With SOGGA, we obtain for OS5Zn6 in Pm a volume of 18 Å³/atom.
Calculations on SrPbAlNbO6 in F-43m with SevenNet-l3i5 (machine-learned potential) yield a volume of 12 Å³/atom.
With HSE06 hybrid DFT, we obtain for B2Co in P6_3/mmc a volume of 7 Å³/atom.
With PET-MAD-S 1.6+D3(BJ) (machine-learned potential), we obtain for In2S3 in R-3c (-0.5% biaxial strain in the (10-10) plane) a volume of 22 Å³/atom. Experimentally, unstrained In2S3 (R-3c) has a volume of 21.83 Å³/atom (diffraction).
Calculations on BaPb2SnTe4 in P4/mmm with optB88-vdW yield a volume of 37 Å³/atom.
With MACE-MPA-0 (machine-learned potential), we obtain for CHf2N3Zr2 in Cmmm a volume of 12 Å³/atom.
Calculations on Ge2Pb3Si4Sn3 in Cm with DFT (PBEsol) yield a volume of 29 Å³/atom.
With r2SCAN+D3(BJ), we obtain for BaO3 in Aea2 (at a pressure of 7.5 GPa) a volume of 15 Å³/atom.
With r2SCAN meta-GGA, we obtain for BaSrIrNiO6 in F-43m a volume of 13 Å³/atom.
Calculations on Al4Ni2TaTi in Pmm2 (uniaxial strain ∥ [001]: -3%) with HSE03+SOC yield a volume of 14 Å³/atom.
Calculations on MgTe4Zn3 in P-43m with PET-MAD-S 1.6 (machine-learned potential) yield a volume of 30 Å³/atom.
With PET-OMat-S (machine-learned potential), we obtain for NiPt2Y2 in Immm a volume of 20 Å³/atom.